DFT results

| Crystal | Space group | Functional | V/N [A^3/atom] | observed |
|---|---|---|---|---|
| BeCl2 | Pn-3m | r2SCAN0 | 43.1 | BeCl2 (Ibam): volume = 22.58 Å³/atom (diffraction) |